At the HSE06 hybrid DFT level, the Al_Ge defect (site 1 of 2) in YGe2NbO8 in I-4m2 (site fraction 1/8) (remark: doubtful: the run may have ended in a false, metastable or unconverged electronic or spin state) shows a calculated max. energy gap near EF of 4.515 eV, a total spin moment ms of the cell of 0.250 μB and a maximum local spin moment of 0.022 μB.

When undoped Sr2NiWO6 (I4/m) is measured, the band gap is 3.17 eV (powder, diffuse reflectance). At the r2SCAN meta-GGA level, the Fe_Ni defect in Sr2NiWO6 in I4/m (site fraction 1/4) shows a calculated max. energy gap near EF of 0.454 eV and a calculated HOMO-LUMO gap of 0.454 eV.

Measurements on undoped BaTiO3 (P4mm) find a band gap of 3.1 eV (single crystal). At the HSE06 hybrid DFT level, the Cr_Ti defect in rhombohedral BaTiO3 (with 25% chromium) (remark: doubtful) shows a calculated max. energy gap near EF of 2.529 eV.

At the M06-SX level, In5GaP5As in Pmm2 shows a calculated max. energy gap near EF of 1.329 eV and a calculated HOMO-LUMO gap of 1.329 eV.

According to PBE0, the Te_i (q = 0) defect in Cd3ZnSTe3 in R3m (supercell size: 32 atoms) has a calculated max. energy gap near EF of 2.046 eV and a calculated HOMO-LUMO gap of 2.046 eV.

At the r2SCAN meta-GGA level, the v_F (q = 0) defect in IrAlF6 in R-3 (supercell size: 32 atoms) shows a calculated max. energy gap near EF of 1.401 eV and a calculated HOMO-LUMO gap of 1.401 eV.

Experimentally, undoped CuCNS (P63mc) has a band gap of 3.6 eV. According to SG4, the Se_C defect in hexagonal beta-CuCNS (site fraction 1/8) has a calculated max. energy gap near EF of 1.231 eV and a calculated HOMO-LUMO gap of 0.359 eV.

At the DFT (PBEsol) level, a two-dimensional (2D) nanosheet of GeRhTe3 shows a calculated max. energy gap near EF of 0.501 eV and a calculated HOMO-LUMO gap of 0.501 eV.

According to DFT-LDA, InGa6P7 in R3m has a calculated max. energy gap near EF of 1.036 eV and a calculated HOMO-LUMO gap of 1.036 eV.

At the DFT-LDA level, SrTe2 in Pnma shows a calculated max. energy gap near EF of 0.543 eV and a calculated HOMO-LUMO gap of 0.543 eV.

According to HISS, a neutral O interstitial in Zn2In3AlO8 in R-3m (28-atom cell) has a calculated max. energy gap near EF of 4.029 eV and a calculated HOMO-LUMO gap of 4.029 eV.

According to r2SCAN+SOC, the Sr_Ba defect in BaMgLa2O5 in Immm (site fraction 1/5) has a calculated max. energy gap near EF of 3.297 eV and a calculated HOMO-LUMO gap of 3.297 eV.

As measured, undoped ZrS (NaCl type, Fm-3m) has a band gap of 0 eV (a metal, no gap). According to HSE06 hybrid DFT, the Ti_Zr defect in ZrS in I41md (site fraction 1/18) (remark: doubtful: the k-points may have missed a band edge, or a crossing of bands) has a calculated max. energy gap near EF of 0.362 eV and a calculated HOMO-LUMO gap of 0.362 eV.

As measured, Cu3PSe4 (Pmn21) has a band gap of 1.35 eV (optical band gap). At the DFT-LDA level, enargite-type Cu3PSe4 (remark: doubtful) shows a calculated max. energy gap near EF of 0.236 eV.

At the DFT (PBEsol) level, a neutral Y vacancy (4-fold site) in SrCaY4S8 in R3m (28-atom cell) (remark: doubtful: the cells may differ in a second way, such as a distortion that only some of them made, so their differences needn't come from the stated change) shows a calculated max. energy gap near EF of 2.124 eV and a calculated HOMO-LUMO gap of 0.000 eV.

According to r2SCAN+rVV10, the In_Hg defect (2-fold site) in Hg2OCl in P-1 (site fraction 1/16) has a calculated max. energy gap near EF of 1.875 eV and a calculated HOMO-LUMO gap of 0.000 eV.

Experimentally, undoped KTaO3 (perovskite, cubic, Pm-3m) has a band gap of 3.62 eV (286 K, second of two analyses, Faraday effect). According to GW (G0W0 from r2SCAN), the Li_i (q = 0) defect in KTaO3 in C2/m (supercell size: 30 atoms) has a calculated max. energy gap near EF of 4.390 eV and a calculated HOMO-LUMO gap of 1.824 eV.

At the evGW@r2SCAN level, the Co_P defect (site 1 of 5) in BeP2 in C2/c (site fraction 1/48) (remark: doubtful: the step to a band edge, which was taken from another method's bands, may not hold here) shows a calculated max. energy gap near EF of 1.137 eV and a calculated HOMO-LUMO gap of 1.137 eV.

Measurements on I (Cmce) find a band gap of 1.3 eV. At the HSE06+D3(BJ) level, I in C2 shows a calculated max. energy gap near EF of 1.643 eV and a calculated HOMO-LUMO gap of 1.643 eV.

According to HISS, Cl substituting for O (site 1 of 2) in Mg2FeTaO6 in R3 (2.38% Cl) (remark: not the ground state; doubtful) has a calculated max. energy gap near EF of 1.673 eV and a calculated HOMO-LUMO gap of 1.673 eV.

According to HSE06 hybrid DFT, the Zr_Mg defect (3-fold site) in hexagonal Mg3BN3 (site fraction 1/18) (remark: doubtful: the moment doesn't fit the electron count, so bands are partly filled on this k-mesh) has a calculated max. energy gap near EF of 1.449 eV, a calculated HOMO-LUMO gap of 0.000 eV, a total spin moment ms of the cell of 1 μB and a maximum local spin moment of 0.326 μB.

According to r2SCAN meta-GGA, KNaTeBr6 in P312 has a calculated max. energy gap near EF of 2.837 eV and a calculated HOMO-LUMO gap of 2.837 eV.

At the SCAN+rVV10 level, TeSeO4 in Cc shows a calculated max. energy gap near EF of 3.103 eV and a calculated HOMO-LUMO gap of 3.103 eV.

According to HSE06 hybrid DFT, the v_Cd (q = 0) defect (site 2 of 3) in Cd6S5Se in C2 (supercell size: 36 atoms) has a calculated max. energy gap near EF of 1.996 eV and a calculated HOMO-LUMO gap of 0.000 eV.

At the HSE06 hybrid DFT level, the Au_Cu defect in Ag3CuF8 in R-3m (site fraction 1/4) shows a calculated max. energy gap near EF of 0.254 eV, a calculated HOMO-LUMO gap of 0.055 eV, a total spin moment ms of the cell of 0.000 μB and a maximum local spin moment of 1.246 μB.

At the DFT (PBEsol) level, GaAlB2P4 in Cm shows a calculated max. energy gap near EF of 0.490 eV and a calculated HOMO-LUMO gap of 0.490 eV.

At the r2SCAN+D3(BJ)-ATM level, the Mo_Nb defect (site 2 of 2) in MgGeNb2O8 in Cm (site fraction 1/8) shows a calculated max. energy gap near EF of 1.731 eV and a calculated HOMO-LUMO gap of 1.272 eV.

At the HSE06 hybrid DFT level, NaCuS in P63/mmc shows a calculated max. energy gap near EF of 1.478 eV and a calculated HOMO-LUMO gap of 1.478 eV.

According to DD-RSH-CAM+SOC, the v_O (q = 0) defect (site 8 of 8) in Cd4Sn5GeO16 in P-1 (supercell size: 26 atoms) has a calculated max. energy gap near EF of 2.791 eV and a calculated HOMO-LUMO gap of 2.791 eV.

According to DFT-LDA, K substituting for Ba in BaSe2S in P-421m (1 in 8) has a calculated max. energy gap near EF of 0.984 eV and a calculated HOMO-LUMO gap of 0.000 eV.

At the HSE06 hybrid DFT level, MnCrAlO4 spinel in Imma shows a calculated max. energy gap near EF of 3.755 eV, a calculated HOMO-LUMO gap of 3.755 eV and a maximum local spin moment of 4.222 μB.

According to r2SCAN meta-GGA, ordered Mg0.5Hg0.5Se in Pmn21 has a calculated max. energy gap near EF of 0.870 eV and a calculated HOMO-LUMO gap of 0.870 eV.